{"formula": "TaVO₅", "sg": "P2/m", "xc": "DFT (r2SCAN)", "remark": "doubtful", "a [angstrom]": 5.116, "c-axis lattice parameter [angstrom]": 12.19}
{"formula": "CoAl", "sg": "R3̄m", "case": "under biaxial strain of -1% in the (0001) plane", "xc": "DFT-PBEsol", "a [angstrom]": 2.655, "c-axis lattice parameter [angstrom]": 11.56, "ρ [g cm⁻³]": 6.061, "mean NN distance [angstrom]": 2.463, "minimum first-shell distance around Al [angstrom]": 2.463, "longest Al bond length in the first coordination shell [angstrom]": 2.655, "lab value": "unstrained CoAl (Pm-3m): density = 6.1 g/cm³"}
{"formula": "PtAgCuAl", "sg": "Pmmm", "case": "at 6 gigapascals", "xc": "DFT-PBEsol", "a [angstrom]": 3.541, "length of lattice vector b [angstrom]": 3.836, "c-axis lattice parameter [angstrom]": 4.042, "ρ [g cm⁻³]": 11.90, "mean NN distance [angstrom]": 2.610, "minimum first-shell distance around Cu [angstrom]": 2.610}
{"formula": "K₂CaC₂O₆", "sg": "R3̄m", "case": "under biaxial strain of -2% in the (101̄0) plane", "xc": "DFT-PBEsol", "a [angstrom]": 5.401, "c-axis lattice parameter [angstrom]": 17.64, "ρ [g cm⁻³]": 2.710, "mean NN distance [angstrom]": 1.652, "minimum first-shell distance around K [angstrom]": 2.764, "longest K bond length in the first coordination shell [angstrom]": 2.982, "lab value": "unstrained K2CaC2O6 (R-3m): a = 5.38, c = 18.12 Å (X-ray diffraction); unstrained K2CaC2O6 (bütschliite, R-3m): density = 2.61 g/cm³ (X-ray density)"}
{"formula": "WMoS2Te2", "sg": "P-6m2", "case": "-3% uniaxial strain along [1-100]", "xc": "rVV10", "a [angstrom]": 3.322, "c-axis lattice parameter [angstrom]": 13.51, "ρ [g cm⁻³]": 7.563, "mean NN distance [angstrom]": 2.588, "minimum first-shell distance around Te [angstrom]": 2.720, "longest Te bond length in the first coordination shell [angstrom]": 2.740}
{"formula": "KNiPS₄", "sg": "P4₂/mnm", "xc": "DFT (r2SCAN)", "a [angstrom]": 8.280, "c-axis lattice parameter [angstrom]": 10.83, "ρ [g cm⁻³]": 2.299, "mean NN distance [angstrom]": 2.245, "minimum first-shell distance around P [angstrom]": 2.035, "longest P bond length in the first coordination shell [angstrom]": 2.038}
{"formula": "SnSiO4", "sg": "P21/c", "xc": "DFT (r2SCAN)", "a [angstrom]": 5.269, "length of lattice vector b [angstrom]": 4.537, "c-axis lattice parameter [angstrom]": 5.284, "ρ [g cm⁻³]": 5.960, "mean NN distance [angstrom]": 1.818, "lattice parameter β (conventional cell) [°]": 111.6}
{"formula": "MnP-type NiSi", "sg": "Pnma", "case": "under biaxial strain of -0.8% in the (001) plane", "xc": "DFT-PBEsol", "a [angstrom]": 5.041, "length of lattice vector b [angstrom]": 3.349, "c-axis lattice parameter [angstrom]": 5.552, "ρ [g cm⁻³]": 6.150, "mean NN distance [angstrom]": 2.258, "minimum first-shell distance around Si [angstrom]": 2.258, "lab value": "NiSi (Pnma): a = 5.18, b = 3.34, c = 5.62 Å (diffraction, on the paper's own axes); unstrained NiSi (B31 (MnP type), Pnma): density = 5.86 g/cm³"}
{"formula": "LaNbS₄", "sg": "Cm", "case": "at 1 gigapascals", "xc": "PBE+D3(BJ)", "a [angstrom]": 11.30, "length of lattice vector b [angstrom]": 3.582, "c-axis lattice parameter [angstrom]": 6.701, "ρ [g cm⁻³]": 4.553, "mean NN distance [angstrom]": 2.493, "minimum first-shell distance around Nb [angstrom]": 2.382}
{"formula": "ZrWN₂", "sg": "P6̄", "xc": "DFT-PBEsol", "a [angstrom]": 5.213, "c-axis lattice parameter [angstrom]": 5.837, "ρ [g cm⁻³]": 10.99, "mean NN distance [angstrom]": 2.114}
{"formula": "TiMo", "sg": "Cmmm", "xc": "DFT-PBE", "a [angstrom]": 3.176, "length of lattice vector b [angstrom]": 4.674, "c-axis lattice parameter [angstrom]": 4.300, "ρ [g cm⁻³]": 7.483, "mean NN distance [angstrom]": 2.673, "shortest interatomic distance involving Mo [angstrom]": 2.673}
{"formula": "Mo₃Mn₂NiB", "sg": "Fd3̄m", "xc": "DFT-PBE", "a [angstrom]": 11.16}
{"formula": "Mo", "sg": "P63/mmc", "case": "at 6 GPa", "xc": "DFT-PBEsol", "a [angstrom]": 2.711, "c-axis lattice parameter [angstrom]": 4.784, "ρ [g cm⁻³]": 10.46, "mean NN distance [angstrom]": 2.711, "mean distance between the molybdenum site and the 12 closest atoms [angstrom]": 2.785, "lab value": "Mo (bcc, Im-3m) at ambient pressure: density = 10.28 g/cm³ (293 K)"}
{"formula": "HfZrCrN₃", "sg": "Imm2", "case": "at 6 gigapascals", "xc": "DFT-PBEsol", "remark": "doubtful", "a [angstrom]": 3.006, "length of lattice vector b [angstrom]": 3.523, "c-axis lattice parameter [angstrom]": 11.83, "ρ [g cm⁻³]": 9.647, "mean NN distance [angstrom]": 1.970, "minimum first-shell distance around Cr [angstrom]": 1.761}
{"formula": "ZnP₂O₆", "sg": "Cc", "xc": "DFT-PBEsol", "a [angstrom]": 7.680, "length of lattice vector b [angstrom]": 7.664, "c-axis lattice parameter [angstrom]": 16.45, "ρ [g cm⁻³]": 3.066, "mean NN distance [angstrom]": 1.563, "lattice parameter β (conventional cell) [°]": 92.04, "lab value": "a = 7.635, b = 7.608, c = 16.335 Å (single crystal, 293 K, single-crystal X-ray diffraction, on the paper's own axes); ZnP2O6 (amorphous): density = 2.88 g/cm³ (melt-quenched glass)"}
{"formula": "monoclinic AlNbO₄", "case": "+2.4% uniaxial deformation along [100]", "xc": "DFT-PBEsol", "a [angstrom]": 12.44, "length of lattice vector b [angstrom]": 3.737, "c-axis lattice parameter [angstrom]": 6.453, "ρ [g cm⁻³]": 4.287, "mean NN distance [angstrom]": 1.865, "minimum first-shell distance around Nb [angstrom]": 1.795, "lab value": "AlNbO4 (C2/m): a = 12.156, b = 3.735, c = 6.489 Å (X-ray powder diffraction, on the paper's own axes)"}
{"formula": "Mo₂Pt₄NiSi₅", "sg": "Pm", "case": "+1% uniaxial deformation along [001]", "xc": "DFT (r2SCAN)", "a [angstrom]": 5.481, "length of lattice vector b [angstrom]": 3.400, "c-axis lattice parameter [angstrom]": 9.471, "ρ [g cm⁻³]": 11.03, "mean NN distance [angstrom]": 2.424, "minimum first-shell distance around Mo [angstrom]": 2.473}
{"formula": "Li₂V₃TeO₈", "sg": "P6₃mc", "xc": "PBE+U", "a [angstrom]": 5.962, "c-axis lattice parameter [angstrom]": 10.19}
{"formula": "WMo₃S₈", "sg": "P6̄m2", "case": "+1.5% uniaxial deformation along [112̄0]", "xc": "PBE+D3(BJ)", "a [angstrom]": 3.153, "c-axis lattice parameter [angstrom]": 24.12, "ρ [g cm⁻³]": 5.769, "mean NN distance [angstrom]": 2.397, "minimum first-shell distance around W [angstrom]": 2.402, "longest W bond length in the first coordination shell [angstrom]": 2.414}
{"formula": "Zr2NbN3", "sg": "P-3m1", "case": "-2% biaxial strain in the (0001) plane", "xc": "DFT-PBEsol", "a [angstrom]": 3.120, "c-axis lattice parameter [angstrom]": 7.905, "ρ [g cm⁻³]": 7.911, "mean NN distance [angstrom]": 2.223, "minimum first-shell distance around Nb [angstrom]": 2.199, "longest Nb bond length in the first coordination shell [angstrom]": 2.199}
{"formula": "Fe₆GeSi", "sg": "P4/mmm", "case": "under biaxial strain of -2% in the (001) plane", "xc": "DFT-PBE", "a [angstrom]": 3.545, "c-axis lattice parameter [angstrom]": 7.413, "ρ [g cm⁻³]": 7.767, "mean NN distance [angstrom]": 2.507, "minimum first-shell distance around Fe [angstrom]": 2.507, "longest Fe bond length in the first coordination shell [angstrom]": 2.589}
{"formula": "InBNSb", "sg": "P3m1", "xc": "DFT-PBEsol", "a [angstrom]": 3.599, "c-axis lattice parameter [angstrom]": 6.112, "ρ [g cm⁻³]": 6.332, "mean NN distance [angstrom]": 1.893, "minimum first-shell distance around Sb [angstrom]": 2.295, "longest Sb bond length in the first coordination shell [angstrom]": 2.295}
{"formula": "LaAgO₂", "sg": "P6̄m2", "case": "under biaxial strain of -3% in the (0001) plane", "xc": "DFT-PBE", "a [angstrom]": 4.076, "c-axis lattice parameter [angstrom]": 4.914, "ρ [g cm⁻³]": 6.546, "mean NN distance [angstrom]": 2.354, "minimum first-shell distance around Ag [angstrom]": 2.354, "longest Ag bond length in the first coordination shell [angstrom]": 2.457}
{"formula": "NaMgVO₄", "sg": "Cmcm", "case": "+1% uniaxial deformation along [001]", "xc": "DFT-PBEsol", "a [angstrom]": 5.593, "length of lattice vector b [angstrom]": 8.766, "c-axis lattice parameter [angstrom]": 6.821, "ρ [g cm⁻³]": 3.222, "mean NN distance [angstrom]": 1.827, "minimum first-shell distance around V [angstrom]": 1.682}
{"formula": "Pt₂CuAl", "sg": "P4/mmm", "case": "+1.2% uniaxial deformation along [001]", "xc": "DFT-PBEsol", "a [angstrom]": 3.926, "c-axis lattice parameter [angstrom]": 3.542, "ρ [g cm⁻³]": 14.62, "mean NN distance [angstrom]": 2.644, "minimum first-shell distance around Cu [angstrom]": 2.644, "longest Cu bond length in the first coordination shell [angstrom]": 2.776}
{"formula": "CdZnO2", "sg": "R3m", "case": "+1% uniaxial strain along [0001]", "xc": "DFT-PBE", "a [angstrom]": 3.415, "c-axis lattice parameter [angstrom]": 17.40, "ρ [g cm⁻³]": 5.946, "mean NN distance [angstrom]": 2.052, "minimum first-shell distance around Zn [angstrom]": 1.971, "longest Zn bond length in the first coordination shell [angstrom]": 2.069}
{"formula": "MoNiCuAl", "sg": "Pmmm", "case": "under biaxial strain of -1% in the (001) plane", "xc": "DFT-PBEsol", "a [angstrom]": 3.621, "length of lattice vector b [angstrom]": 3.660, "c-axis lattice parameter [angstrom]": 3.846, "ρ [g cm⁻³]": 7.986, "mean NN distance [angstrom]": 2.574, "minimum first-shell distance around Cu [angstrom]": 2.574}
{"formula": "Mg₅Cd₃S₈", "sg": "P222", "xc": "DFT-PBEsol", "a [angstrom]": 5.694, "length of lattice vector b [angstrom]": 5.726, "c-axis lattice parameter [angstrom]": 11.45, "ρ [g cm⁻³]": 3.182, "mean NN distance [angstrom]": 2.459, "minimum first-shell distance around S [angstrom]": 2.443}
{"formula": "TaNbCo₄", "sg": "P6̄m2", "xc": "DFT-PBE", "a [angstrom]": 4.767, "c-axis lattice parameter [angstrom]": 7.729, "ρ [g cm⁻³]": 11.13, "mean NN distance [angstrom]": 2.501, "minimum first-shell distance around Ta [angstrom]": 2.780, "longest Ta bond length in the first coordination shell [angstrom]": 2.926}
{"formula": "MgZn3S3Te", "sg": "P3m1", "xc": "DFT-PBEsol", "a [angstrom]": 3.970, "c-axis lattice parameter [angstrom]": 12.97, "ρ [g cm⁻³]": 4.169, "mean NN distance [angstrom]": 2.376, "minimum first-shell distance around Zn [angstrom]": 2.302, "longest Zn bond length in the first coordination shell [angstrom]": 2.623}
{"formula": "Tl₂SrGeI₆", "sg": "P4/mmm", "case": "at 1.5 gigapascals", "xc": "DFT-PBE", "a [angstrom]": 6.037, "c-axis lattice parameter [angstrom]": 12.06, "ρ [g cm⁻³]": 5.028, "mean NN distance [angstrom]": 3.160, "mean distance between the thallium site and the 12 closest atoms [angstrom]": 4.277}
{"formula": "Er₂Fe₂GeSe₈", "sg": "Cmc2₁", "xc": "DFT-PBE", "a [angstrom]": 18.14, "length of lattice vector b [angstrom]": 6.289, "c-axis lattice parameter [angstrom]": 10.83}